Simulation summary

HSE06 run on Nb6W5Ni [Immm] finished: calculated band gap = 0.00 eV
r2SCAN run on RuAl2 [I4/mmm], uniaxial [110] strain of -2% finished: calculated band gap = 0.00 eV [expt.: unstrained RuAl2 (Fddd): band gap = 0.3 eV (polycrystal, 95% dense, Arrhenius fit of resistivity above 500 K)]
HISS run on Ca2Ir4InGe3 [P-4m2] finished: calculated band gap = 0.00 eV
r2SCAN+D4 run on C12H10CuN12 [P-1] finished: calculated band gap = 1.86 eV